Calculated properties

| compound | symmetry | method | mean atomic volume [A^3/atom] | observed |
|---|---|---|---|---|
| orthorhombic CsPbBr<sub>3</sub> | No. 62 | vdW-DF-cx | 39.3 | volume = 39.83 Å³/atom (diffraction) |
| LuFe<sub>2</sub>O<sub>4</sub> | No. 166 | r²SCAN | 12.1 | volume = 12.34 Å³/atom (diffraction) |
| Mo2BC | Cmcm | revPBE+D3 | 10.0 | - |
| orthorhombic Ta<sub>3</sub>N<sub>5</sub> | - | HSE | 12.7 | volume = 12.73 Å³/atom (diffraction) |